Simulation summary

(10-10) AuNiBa6 surface (space group P-31c), 13.3 Å film by DFT-HSE06 -> computed E_gap 0.00 eV
(110) CuAuSi surface (space group F-43m), 10.1 Å film by DFT-PBEsol -> computed E_gap 0.00 eV
(010) Zr5ScN6 surface (space group C2/m), 4.8 Å film by HISS -> computed E_gap 0.00 eV
PtO2 (space group Pa-3) by DFT-HSE06 -> computed E_gap 1.20 eV [experimental value: PtO2 (P-3m1): band gap = 1.3 eV (film, optical)]
(001) In3Te surface (space group Pnma), 9.7 Å film by DFT (LDA) -> computed E_gap 0.00 eV
Bi2SnBa, (001) film, about 9 Å thick (on the ordered crystal's own axes) by PBEsol+D3(BJ) -> computed E_gap 0.00 eV
(001) ullmannite-type IrSbS surface, 15.1 Å film by HISS -> computed E_gap 1.32 eV
TaWMo3S10 (space group Cm), sheet, 2 layers by HSE12s -> computed E_gap 0.00 eV
(010) Ru6V5Si surface (space group Cmmm), 6.3 Å film by DFT-PBEsol -> computed E_gap 0.00 eV
(110) YGe3 surface (space group Cmcm), 7.8 Å film by DFT-HSE06 -> computed E_gap 0.00 eV
Hg2ZnSTe2 (space group P3m1), (11-20) surface, 6.5 Å film by HSEsol -> computed E_gap 1.70 eV
ThSe2Cl2 (space group C2/m) by rVV10 -> computed E_gap 0.71 eV
(110) Ta2Ca2O7 surface (space group C2/m), 5.4 Å film by DFT-HSE06 -> computed E_gap 5.42 eV
Zn4CdSe2Te3 (space group Cm) by HISS -> computed E_gap 2.11 eV
chalcopyrite Ga0.5Al0.5As by DFT-PBEsol -> computed E_gap 1.18 eV
CrLiSe2, (11-20) film, about 7 Å thick ({110} on the underlying cubic axes) by DFT-r2SCAN -> computed E_gap 0.31 eV
(110) In2ScYN4 surface (space group P4mm), 9.4 Å film by HSE12s -> computed E_gap 1.69 eV
(110) RuZr3O surface (space group Cmcm), 9.4 Å film by DFT-PBEsol -> computed E_gap 0.00 eV
(010) orthorhombic KCNS surface, 6.6 Å film by DFT-PBEsol -> computed E_gap 4.32 eV
Mn2PtNi5La4Si8 (space group I-42m) by DFT-HSE06 -> computed E_gap 0.00 eV
ordered Sn0.75Ge0.25Te (space group Amm2) by rVV10 (remark: doubtful: it relaxed to a cell whose proportions differ from the given one's by over 8%) -> computed E_gap 0.00 eV
ordered Sb2S1.5Te1.5 (space group Cm) by rev-vdW-DF2 -> computed E_gap 0.25 eV
(100) PbCa2 surface (space group Pnma), 18.4 Å film by HSEsol -> computed E_gap 0.37 eV [experimental value: bulk PbCa2 (Pnma): band gap = 0.46 eV (temperature dependence of resistivity)]
rhombohedral AlBiO3 (space group R3c) by DFT-r2SCAN -> computed E_gap 3.31 eV